Simulation summary

compound, symmetry, system, measured, functional, calculated energy band gap [eV]
trigonal Ti3S4SeTe, "P3m1, no. 156", at 8 GPa, -, r2SCAN+D3(BJ), 0.00
hexagonal RbKNaSb, "P63mc, no. 186", -, -, DFT-HSE06, 0.85
NiAg2Cu5, Pmmm, -, -, DFT-r2SCAN, 0.00
monoclinic ordered MgMnS1.5Se0.5, "Cm, no. 8", "+3% uniaxial strain along [001], other dimensions held", -, DFT-HSE06, 2.93
monoclinic GeBr4, "C2/c, no. 15", -, -, r2SCAN+D3(BJ), 3.37
orthorhombic ScNbO4, "Cmmm, no. 65", "+1.6% uniaxial strain along [100], other dimensions held", "unstrained ScNbO4 (monoclinic wolframite-type, P2/c): band gap = 4.8 eV (powder, UV-vis diffuse reflectance)", DFT-HSE06, 3.57
monoclinic NaCuH2S2, "Pm, no. 6", -, -, DFT-r2SCAN, 1.95
rhombohedral La2PbI2, "R-3m, no. 166", "+1% biaxial strain in the (001) plane, other dimensions held", -, r2SCAN+rVV10, 0.47